Compound  Space group  Case  observed  Functional  Remark  Result
rutile HfO<sub>2</sub>  No. 136  biaxial ε<sub>∥</sub> = -1.5%, (001) plane  -  LDA  -  lowest zone-centre optic mode frequency (negative when imaginary) 75.02 cm⁻¹
ordered Sn<sub>0.5</sub>Si<sub>0.5</sub>O<sub>2</sub>  No. 14  -  -  PBEsol  -  shortest Si–neighbor distance in the first coordination shell 1.743 Å; distance from silicon to the furthest atom in its first coordination sphere 1.884 Å
CsO<sub>3</sub>Br  No. 160  -  -  PBE  -  hole conductivity effective mass (directional harmonic mean) 2.954 m_0
NaAuO  No. 67  -  -  PBEsol  without LO-TO splitting  highest phonon wavenumber at q = 0 (without LO–TO splitting) 633 cm⁻¹
CaHgZn<sub>2</sub>S<sub>4</sub>  No. 156  -  -  PBE  -  V/N 24.4 A^3/atom
rutile VO<sub>2</sub>  -  biaxial ε<sub>∥</sub> = -1.2%, (110) plane  unstrained VO2 (P42/mnm): volume = 9.77 Å³/atom (diffraction)  PBEsol  -  V/N 9.4 A^3/atom
SbVSe4  P-6m2  -1% biaxial strain in the (0001) plane  -  LDA  -  net magnetic moment μ 0.14 μB/atom
PtNi<sub>3</sub>Si<sub>4</sub>  No. 6  biaxial ε<sub>∥</sub> = +0.5%, (001) plane  -  LDA  -  electronic density of states near the Fermi level (within about 0.2 eV) 0.282 states/eV per atom
ordered W<sub>0.5</sub>Mo<sub>0.5</sub>O<sub>3</sub>  No. 85  -  -  PBE  doubtful  conduction-band effective mass 0.24 m_0
PtCu<sub>2</sub>  No. 164  -  -  vdW-DF-cx  -  V/N 13.0 A^3/atom
CsFeSnO<sub>4</sub>  No. 44  -  -  PBE+U  -  V/N 21.6 A^3/atom
CrB-type CuZr  -  -  -  r²SCAN  -  electronic density of states near the Fermi level (within about 0.2 eV) 0.895 states/eV per atom; ⟨v<sub>F</sub>⟩ 2.485 10⁵ m/s; ΔE relative to Cm 10.44 meV per atom
CdPTe3  C2/m  -3% biaxial strain in the (001) plane  -  PBE+D3(BJ)  doubtful  E(ε) − E(0) 13.79 meV per atom
GaBPSb  Pmm2  -  -  PBE  -  V/N 19.4 A^3/atom
NbP  P-6m2  -2.25% biaxial strain in the (10-10) plane  -  PBEsol  -  V/N 15.2 A^3/atom
YZnIn  No. 74  under uniaxial strain of +3% in the [010] direction  -  PBE  -  V/N 22.7 A^3/atom